Within revPBE+D3(BJ), ordered SnGe0.5Si1.5N4 (Pm) is found to have an average electron effective mass of 0.35 m_e.
Within PET-OMat-S (machine-learned potential), Ge2Pd3Pt2Sn3 (P3m1) is found to have a bulk elastic modulus of 81 GPa.
Within PBE+D3(BJ), SSe3TiW (P3m1) is found to have an average volume per atom of 19.7 Å3/atom.
ordered Na0.5Li0.5SbSe2 (Pmm2) (ε_[001] = -1%, uniaxial) was studied in mBJ (remark: doubtful: the result may have an error that comes from the set-up or the analysis), where its average electron effective mass equals 0.08 m_e.
InSb (C2/m) (lattice fixed to that of AgIn) was studied in DFT-PBE, where its near-Fermi-level density of states (DOS, window half-width ≈ 0.2 eV) equals 0.496 states/eV per atom, its avg. Fermi velocity vF equals 13.68 10⁵ m/s, its polarization-averaged intraband plasma energy equals 11.58 eV and its direction-averaged ρλ equals 5.687 10⁻¹⁶ Ω m².
Within DFT (LDA), the palladium nickel silicide PdNi3Si4 (Pm) (+1% biaxial strain parallel to (001)) is found to have a d_max from Si to its first coordination shell of 2.780 Å and an εzz (z normal to the (001) plane) of -1.089 %.
Within PET-OMat-S (machine-learned potential), dhcp metallic silver is found to have an average volume per atom of 17.8 Å3/atom. As measured, Ag (P63/mmc) has a volume of 18.04 Å³/atom (diffraction).
Zr2N2S (P63/mmc) was studied in DFT-r2SCAN, where its theoretical Eg^dir equals 1.976 eV.